Calculated properties

[PET-OMat-S (machine-learned potential)] NbSc2SrO6 (#155), at 6 GPa: volume = 12.5 Å³ per atom
[WC] B2 LaMg: volume = 30.0 Å³ per atom [experiment: volume 31.05 Å³/atom (diffraction)]
[DFT-LDA] cesium thallium trichloride (CsTlCl3) (#225), +2% uniaxial strain along [110]: volume = 32.0 Å³ per atom
[MACE-MPA-0+D3(BJ) (machine-learned potential)] SC16 gallium arsenide, -3% biaxial strain in the (111) plane: volume = 20.4 Å³ per atom [experiment: unstrained GaAs (F-43m): volume 22.59 Å³/atom (diffraction)]
[r2SCAN meta-GGA] CuNiPtMo9 (#99): volume = 14.8 Å³ per atom
[DFT (PBE)] CoVSi (#216), +3% uniaxial strain along [001]: volume = 13.4 Å³ per atom [experiment: unstrained CoVSi (Pnma): volume 12.23 Å³/atom (293 K, diffraction)]
[GFN1-xTB (tight binding)] TaSi4C3Ge2 (#160): volume = 14.5 Å³ per atom
[DFT (PBEsol)] antifluorite lithium selenide (#225), +0.5% biaxial strain in the (110) plane: volume = 17.7 Å³ per atom [experiment: unstrained Li2Se (Fm-3m): volume 18.05 Å³/atom (diffraction)]